Calculated properties

formula	space group	case	method	atomic volume [Å³ per atom]	measured
CdHgZnTe3	Imm2, #44	-1.5% biaxial strain in the (001) plane	CHGNet 0.3.0 (machine-learned potential)	34.0	-
BAlN2	P-4m2, #115	-	SevenNet-0 (machine-learned potential)	8.2	-
CoRuNi2Ge4	Pm, #6	-	PBEsol	13.4	-
TiTaO4	Cmmm, #65	-	PBEsol	11.1	-
CaBeTiPb2	P4/nmm, #129	-	PBE	23.7	-
diamond (carbon)	-	-	LCBOP (force field)	5.7	volume 5.67 Å³/atom (303 K, diffraction)
GeBiSbSe4	I-4m2	-	PBEsol	26.0	-
Ba3O2Se	I4/mmm, #139	-	SevenNet-0 (machine-learned potential)	28.3	-
Cd3STe2	Cm, #8	+2.4% biaxial strain in the (001) plane	PET-OMAD-S (machine-learned potential)	31.6	-
Al2PAs	P3m1, #156	-1% uniaxial strain along [0001]	PBE	22.1	-
HfTi2VO8	P2, #3	-	LDA	11.5	-
CdHg3S4	P3m1, #156	-	PET-MAD-S 1.6 (machine-learned potential)	25.9	-
L12 trinickel silicide	-	at 10 GPa	r2SCAN	10.0	-
anatase (titanium(IV) oxide)	-	-	rSCAN	11.4	volume 11.35 Å³/atom (298 K, diffraction)
YVCoAu	Amm2, #38	-	SevenNet-0 (machine-learned potential)	19.1	-
MgZnGeSb2	P-6m2, #187	-	PET-MAD-S 1.6 (machine-learned potential)	26.5	-
zinc-blende CdS	F-43m	+2% uniaxial strain along [111]	PBE	26.1	unstrained CdS (F-43m): volume 24.81 Å³/atom (diffraction)
δ-titanium(II) hydride	-	-	LAK	7.3	volume 7.42 Å³/atom (diffraction)
Sc2InN3	Immm, #71	-1.2% biaxial strain in the (001) plane	PBEsol	11.5	-
WMo3Te8	Pmm2	+2% biaxial strain in the (010) plane	rev-vdW-DF2	26.5	-
Ti2NbN3	P-3m1	-	AM05	9.8	-
gold	-	-	PBE	18.3	volume 16.88 Å³/atom (293 K, diffraction)
L10 NiFe	P4/mmm, #123	-	EAM (force field)	10.3	volume 11.49 Å³/atom (diffraction)
SnWO5	Pm, #6	-	PET-OMAD-S (machine-learned potential)	13.6	-